Computed values

NdS [Fm-3m, no. 225], (001) in-plane biaxial strain of -2%
functional: PET-OMat-S (machine-learned potential)
volume: 23 Å³ per atom
experiment: unstrained NdS (Fm-3m): volume = 23.33 Å³/atom (diffraction)

YGaAl4N6 [Cm, no. 8], (100) in-plane biaxial strain of +4.5%
functional: DFT-PBEsol
volume: 12 Å³ per atom

YScGa2N4 [R-3m, no. 166]
functional: DFT-PBEsol
volume: 11 Å³ per atom

ordered Sn0.5Ge0.5 [P3m1, no. 156]
functional: DFT-PBEsol
volume: 29 Å³ per atom